{"compound": "fcc cobalt metal", "expt.": "C12 = 160 GPa (298 K), C44 = 92 GPa (298 K), Poisson's ratio = 0.337 (β (fcc), 298 K); Co (P63/mmc): longitudinal speed of sound = 5.73 km/s (polycrystal), transverse speed of sound = 3000 m/s; Co (cubic close-packed (fcc), nanocrystalline, Fm-3m): ordered moment = 1.8 μB (film, 21.6 nm, for Co, 300 K, SQUID magnetometry)", "method": "r²SCAN", "single-crystal elastic constant C12 [GPa]": 178.1, "single-crystal elastic constant C44 [GPa]": 171.6, "maximum spin magnetic moment on a single atom [Bohr magnetons]": 1.871, "Poisson's ratio (Voigt–Reuss–Hill average)": 0.280, "polycrystalline P-wave velocity [km/s]": 6.363, "polycrystalline shear wave velocity [km/s]": 3.516}
{"compound": "Ni", "space_group": "Fm-3m", "expt.": "C12 = 147.3 GPa (fcc), C44 = 118.5 GPa (298 K), ordered moment = 0.62 μB (for Ni, neutron scattering)", "method": "GGA-PBEsol", "single-crystal elastic constant C12 [GPa]": 184.7, "single-crystal elastic constant C44 [GPa]": 151.6, "maximum spin magnetic moment on a single atom [Bohr magnetons]": 0.709}
{"compound": "Fe", "space_group": "Fm-3m", "method": "WC", "single-crystal elastic constant C12 [GPa]": 100.1, "single-crystal elastic constant C44 [GPa]": 238.9}